Simulation summary

Compound & Symmetry & Case & Theory & Remark & Result & experiment \\
\hline
tetragonal intermetallic LiMnPt2Sn2 & P-4m2 & - & DFT-PBEsol & - & volume per atom 19.3 Å³ per atom & - \\
monoclinic barium calcium nitride BaCaN4 & C2 & O(N) (site 2 of 2), 1 of 16 replaced & DFT (r2SCAN) & - & a-axis lattice constant 6.706 angstrom; b-axis length 4.175 angstrom; length of lattice vector c 6.879 angstrom; mean separation between the doped site and its nearest neighbour (NN) 1.418 angstrom; relative variation of the volume per atom 0.339 % & - \\
Sr2MgS3 & P-3m1 & - & HISS & - & calculated lowest direct band-gap energy E_dir 4.657 eV & - \\
monoclinic intermetallic CoNi2(110) slab & C2/c & thickness t = 10.6 Å & hybrid DFT (HSE06) & - & net magnetic moment μ 1.21 μB per atom & - \\
monoclinic gold oxide AuO & P21/c & - & HISS & - & calculated E_g 1.45 eV & - \\
monoclinic intermetallic Pd4AuSn(010) slab & C2/m & thickness t = 7.9 Å & DFT-PBEsol & - & DOS within ~0.2 eV of E_F 0.558 states/eV per atom & - \\
Ti2MoAl & P4/mmm & - & rev-vdW-DF2 & doubtful: it includes the strain energy of another functional's geometry & ΔH_f -0.34 eV per atom & - \\
SnSi5C4Ge2 & Pm & neutral Si vacancy (site 3 of 5), 24-atom cell & mBEEF & - & DOS within ~0.4 eV of E_F 0.123 states/eV per atom & - \\
tetragonal sodium nickel hydride Na2NiH4 & I4/mmm & Pd(Ni), 1 of 9 replaced & rMS-RPBEl & doubtful: it includes the strain energy of another functional's geometry & substitutional energy -0.41 eV & - \\
tetragonal intermetallic Pt7Cu5 & P4mm & Ni(Pt) (site 4 of 7), 14.3% Ni-doped & DFT (r2SCAN) & - & a-axis lattice constant 2.750 angstrom; length of lattice vector c 21.22 angstrom; average distance from the dopant site to its 12 nearest neighbors 2.600 angstrom; relative variation of the volume per atom -2.729 % & - \\
tetragonal Bi3O4Br & P4/mmm & Pb(Bi) (8-fold site), 1 of 12 replaced & LDA (VWN) & - & net spin magnetic moment per cell 1 μ_B; largest on-site spin moment 0.250 μ_B & - \\
tetragonal cesium cadmium arsenide CsCdAs(100) slab & P4/nmm & thickness t = 11.5 Å & r2SCAN+rVV10 & - & IP 3.03 eV & - \\
tetragonal intermetallic RuNi2Cu(110) slab & P4/mmm & thickness t = 3.6 Å & DFT (r2SCAN) & - & surface energy per unit area 2.42 J/m^2 & - \\
orthorhombic intermetallic La2Cu4AlSn3 & C222 & Ga(Sn) (4-fold site), 1 of 9 replaced & DFT (r2SCAN) & - & DOS within ~0.4 eV of E_F 0.390 states/eV per atom & - \\
wolframite-type scandium niobate & P2/c & Er(Nb), 1 of 4 replaced & DD-RSH-CAM & doubtful & calculated largest gap near E_F 4.465 eV & ScNbO4 (P2/c): optical gap 4.8 eV (from a fit with excitons, not a Tauc plot, at room temperature, by diffuse reflectance, on a powder) \\
monoclinic intermetallic Ta2W4Mo & Cm & V(W)[0] (site 1 of 4), 28-atom supercell & hybrid DFT (HSE06) & - & DOS within ~0.4 eV of E_F 0.465 states/eV per atom & - \\
triclinic Bi3Sb3S4Te5 & P1 & Si(Bi) (next to 3 S and 3 Te), 1 of 6 replaced & rVV10 & - & a-axis lattice constant 4.314 angstrom; b-axis length 10.30 angstrom; length of lattice vector c 11.18 angstrom; average distance from the dopant site to its 6 nearest neighbors 2.804 angstrom; relative variation of the volume per atom 1.440 % & - \\
Sc2O2ClBr & - & Te substituting for Br in a sheet, 1 in 4 & SevenNet-0 (machine-learned potential) & - & substitutional energy 2.26 eV & - \\
orthorhombic GaAlAsSb & Pmc21 & - & PET-OMat-S (machine-learned potential) & - & θ_D^el 292.9 K & - \\
hafnium zirconium titanium telluride Hf2ZrTiTe8 & - & atomically thin sheet & AM05 & doubtful & workfunction 4.86 eV & - \\
trigonal aluminum tungsten oxide Al2WO6 & P-31m & - & DFT (r2SCAN) & - & ΔH_f -2.88 eV per atom & - \\
orthorhombic ScSbTe(010) slab & Pnma & thickness t = 4.0 Å & DFT-PBEsol & - & surface energy per unit area 0.69 J/m^2 & - \\
rhombohedral cadmium zinc telluride CdZn6Te7 & R3m & - & DFT-PBEsol & - & ΔH_f -0.39 eV per atom & - \\
silver ferrite & - & film with its surfaces parallel to the (001) planes, slab thickness of about 10 Å, indexed in the ordered cell, Ag atoms nearest the surface replaced with Cu & optPBE-vdW & - & DOS within ~0.2 eV of E_F 0.499 states/eV per atom; DOS spin polarization near E_F -76.75 %; largest on-site spin moment 2.827 μ_B & - \\
tetragonal scandium zirconium nitride Sc4ZrN4 & I4/m & V(Sc)[0], 36-atom cell, μ_i = μ_i(pure element) & BEEF-vdW & doubtful: it includes the strain energy of another functional's geometry & energy of formation 3.98 eV & - \\
tetragonal copper indium aluminum sulfide Cu2InAlS4(100) slab & I-42m & thickness t = 5.4 Å & hybrid DFT (HSE06) & - & IP 5.70 eV & - \\
tetragonal intermetallic HfTa5Mo4(101) slab & P4/mmm & thickness t = 12.6 Å & hybrid DFT (HSE06) & - & DOS within ~0.2 eV of E_F 0.727 states/eV per atom & - \\
trigonal yttrium gallium germanide YGaGe & P3m1 & - & hybrid DFT (HSE06) & - & calculated E_g 0.00 eV & - \\
rhombohedral Li2MnTeO6 & R3 & Te-site vanadium, 1 of 4 replaced & r2SCAN+rVV10 & - & net spin magnetic moment per cell 11 μ_B; largest on-site spin moment 2.597 μ_B & - \\
rhombohedral intermetallic Co2CuAl2 & R-3m & V(Cu)[0], 35-atom cell, μ_i = μ_i(pure element) & SevenNet-0 (machine-learned potential) & - & energy of formation 0.83 eV & - \\
tetragonal intermetallic CoPtNi2Al4 & I4/mmm & Co(Pt)[0], 32-atom supercell & hybrid DFT (HSE06) & - & DOS within ~0.4 eV of E_F 0.190 states/eV per atom; DOS spin polarization near E_F 18.64 %; net spin magnetic moment per cell 9.115 μ_B; largest on-site spin moment 1.607 μ_B & - \\
CoSb2-type iridium pernitride & - & Ge(N) (site 2 of 2), 1 of 32 replaced & hybrid DFT (HSE06) & - & calculated largest gap near E_F 0.633 eV; calculated energy gap between occupied and unoccupied states 0.000 eV & - \\